First-principles data

Rb5GeO3(NH)(NH2) in #2 by G0W0 with the Bethe-Salpeter equation (from r2SCAN) → calculated G0W0+BSE optical gap 3.29 eV, lowest direct excitonic transition energy from G₀W₀ and the Bethe–Salpeter equation 3.29 eV, calculated exciton binding energy included in the optical gap 0.77 eV
Y3AlSb4 in #31 by r2SCAN+rVV10 → net spin moment 0.0 Bohr magnetons per atom
CoIr2Te4 in #227 by HSE06 → calculated smallest direct band-gap energy Eg,dir 0.93 eV
ZrV2O6 in Pbca by r2SCAN+U+rVV10 → volume 13 Å³ per atom
SbPS4 (antimony thiophosphate) in #2 by r2SCAN+rVV10 → net spin moment 0.0 Bohr magnetons per atom
Y6B in #148, non-spin-polarized by r²SCAN → mass density 4.19 g/cc, cohesive energy 4.37 eV/atom, density of states at the Fermi energy 1.704 per eV per atom
Li2V3O5 in P-1 by r2SCAN+U → current spin polarization along the optimal direction 0.00 %, maximal altermagnetic spin-splitting energy 0.00 eV, average AM spin splitting 0.000 eV
Mo5P3 in #38 by r2SCAN+rVV10 → heat of formation -0.5 eV/atom
W3Ge2 in #11 by r²SCAN → volume 19 Å³ per atom
CrC3O6 in #148 by r2SCAN+U+rVV10 → volume 15 Å³ per atom
Sr3ScInSb4 in #8 by r²SCAN → heat of formation -1.0 eV/atom
Mn2FeAl in #44 by r²SCAN → volume 13 Å³ per atom
NaPdZn in #38 by r²SCAN → volume 21 Å³ per atom
inverse Heusler Mn2NiSn by r²SCAN → maximum on-site magnetic moment 3.85 μ_B, magnetisation μ0M 0.06 T, Fermi-level spin polarization magnitude 4 %, ferromagnetic stabilization energy relative to the lowest competing magnetic order -234 meV per magnetic atom; vs expt.: Mn2NiSn (alloy, Fm-3m): saturation moment per atom = 0.7 μB (3 K, SQUID M(H) extrapolated from 7 T to zero field)
NbO(PO4) (niobyl phosphate) in #115 by r²SCAN → net spin moment 0.0 Bohr magnetons per atom
Be6SiC4 in #160 by r²SCAN → bulk elastic modulus 190 GPa
Y2TaO5 in #62 by r²SCAN → net spin moment 0.0 Bohr magnetons per atom
TlCrTe2 in #227 by r2SCAN+rVV10 → G 25 GPa, Young's modulus 63 GPa
MnFe in #65 by r²SCAN → net spin moment 0.0 Bohr magnetons per atom
Hf3Cr3Si3H2(1 0 2) slab in #59 by r²SCAN → surface energy per unit area 1.6 J m-2
Tb3Cr3Te4 in #6 by r²SCAN (remark: 4f moments left out) → maximum on-site magnetic moment 3.24 μ_B, magnetisation μ0M 0.00 T, Fermi-level spin polarization magnitude 0.00 %, ferromagnetic stabilization energy relative to the lowest competing magnetic order -403 meV per magnetic atom
AgVNO5 in #2 by r2SCAN+U+rVV10 → net spin moment 0.0 Bohr magnetons per atom
MnCrF7 in #2 by r2SCAN+U+rVV10 → maximum on-site magnetic moment 2.42 μ_B, magnetisation μ0M 0.00 T, ferromagnetic stabilization energy relative to the lowest competing magnetic order -2 meV per magnetic atom
BaLa3O3 in #129 by r²SCAN (remark: the magnetic order is undecided) → net spin moment 0.0 Bohr magnetons per atom
L21 Ru2MnGa by r²SCAN → volume 13 Å³ per atom
Te2Se2O3 in P-1 by r2SCAN+rVV10 → heat of formation -0.7 eV/atom
BiMnRhSe4 in P21/m by r2SCAN+rVV10 → maximum on-site magnetic moment 4.27 μ_B, magnetisation μ0M 0.00 T, ferromagnetic stabilization energy relative to the lowest competing magnetic order -39 meV per magnetic atom
BaY2TiO6 in #193 by r²SCAN → heat of formation -3.5 eV/atom
Ba3Mg4Hg2Bi6 in #12 by r²SCAN → volume 35 Å³ per atom
Mn4N3 in #12 by r²SCAN → calculated bandgap energy 0.0 eV
BeS (beryllium sulphide) in #186 by r²SCAN → calculated bandgap energy 4.1 eV; vs expt.: BeS (F-43m): band gap = 5.5 eV
YZrAsS5 in #14 by r2SCAN+rVV10 → mass density 4.08 g/cc, formation energy with respect to competing phases 92 meV atom⁻¹, cohesive energy 5.01 eV/atom